First-principles data

rhombohedral Li<sub>3</sub>In<sub>2</sub> (space group R-3m) (+4.5% shear, axes [1-100] and [0001]) was studied in r2SCAN meta-GGA, where its resistivity ρ at 300 K equals 12 μΩ cm.
tetragonal NiAgCu<sub>2</sub> (space group P4/mmm) was studied in DFT (PBEsol), where its resistivity ρ at 300 K equals 3 μΩ cm.
trigonal HfTi<sub>2</sub>N<sub>3</sub> (space group P-3m1) was studied in DFT (PBEsol), where its resistivity ρ at 300 K equals 18 μΩ cm.
cubic TiRu (space group Pm-3m) (with the lattice vectors of ZrRu) was studied in r2SCAN meta-GGA, where its resistivity ρ at 300 K equals 12 μΩ cm.
Within DFT (PBEsol), hexagonal molybdenum phosphide (under uniaxial strain of -0.5% in the [11-20] direction) is found to have a resistivity ρ at 300 K of 10 μΩ cm.
Within DFT (PBEsol), monoclinic TiMo<sub>3</sub> (space group P2/m) is found to have a resistivity ρ at 300 K of 10 μΩ cm.
Within r2SCAN meta-GGA, trigonal CN2Nb2W (space group P3m1) (remark: doubtful) is found to have a resistivity ρ at 300 K of 40 μΩ cm.
Within DFT (PBEsol), AuCu3-type LaPd<sub>3</sub> is found to have a resistivity ρ at 300 K of 7 μΩ cm.
Within DFT (PBEsol), L12 Ni3Ge (space group Pm-3m) (remark: doubtful) is found to have a resistivity ρ at 300 K of 37 μΩ cm.
Within DFT (PBEsol), cubic Sc<sub>3</sub>In is found to have a resistivity ρ at 300 K of 74 μΩ cm.
hexagonal LaRh<sub>3</sub>B<sub>2</sub> (space group P6/mmm) was studied in r2SCAN meta-GGA, where its resistivity ρ at 300 K equals 34 μΩ cm.
cubic ZrMo (space group Pm-3m) was studied in DFT (PBEsol) (remark: doubtful), where its resistivity ρ at 300 K equals 31 μΩ cm.
Experimentally, LuH2 (cubic fluorite, Fm-3m) at ambient pressure has a resistivity of 9.3 μΩ cm (295 K, four-probe resistivity). Within DFT (PBEsol), fluorite-type lutetium dihydride (space group Fm-3m) (under 2 GPa pressure) is found to have a resistivity ρ at 300 K of 11 μΩ cm.
As measured, unstrained Al (fcc, Fm-3m) has a resistivity of 2.65 μΩ cm (300 K). Within DFT (PBEsol), cubic aluminum (space group Fm-3m) (biaxially strained by -1% in the (110) plane) (remark: doubtful: the k-mesh, or the interpolation on it, may be too coarse) is found to have a resistivity ρ at 300 K of 2 μΩ cm.
Measurements on unstrained Sb (rhombohedral, R-3m) find a resistivity of 40.1 μΩ cm. Within DFT (PBEsol), A7 antimony (biaxially strained by -2% in the (10-10) plane) (remark: doubtful) is found to have a resistivity ρ at 300 K of 22 μΩ cm.
As measured, HfN (fcc, Fm-3m) at ambient pressure has a resistivity of 33 μΩ cm. rock-salt HfN (space group Fm-3m) (at 1.5 GPa) was studied in DFT (PBEsol), where its resistivity ρ at 300 K equals 11 μΩ cm.